First-principles data

CdGaAsTe [R3m, No. 160] by HSE06 -> lowest optical phonon at the zone centre (negative if imaginary) 40.62 cm⁻¹
Ca3SiO [Imma, No. 74], +2% biaxial strain in the (001) plane by r2SCAN -> energy relative to the unstrained cell 7.397 meV/atom, mean in-plane stress, positive in tension 2.763 GPa
gray Se by r²SCAN+D3(BJ) (remark: doubtful: it relaxed to a cell whose proportions differ from the given one's by over 8%) -> volume 27.1 Å³ per atom; vs expt.: volume = 27.26 Å³/atom (diffraction)
LiHBrI [Pm, No. 6] by PBEsol -> formation energy -0.82 eV per atom
Al2PAs [P-4m2] by MS1 -> volume 21.9 Å³ per atom
InSbS [P21/m, No. 11] by HSE06 -> theoretical band gap 1.39 eV
Pt4S3Se5 [P3m1, No. 156], +2% biaxial strain in the (0001) plane by rVV10 -> density of states within about 0.4 eV of the Fermi level 0.280 states/eV per atom, energy relative to the unstrained cell 8.522 meV/atom, mean in-plane stress, positive in tension 3.257 GPa
BaMoSe4 [I41/a] by PBEsol -> lowest optical phonon at the zone centre (negative if imaginary) -29.88 cm⁻¹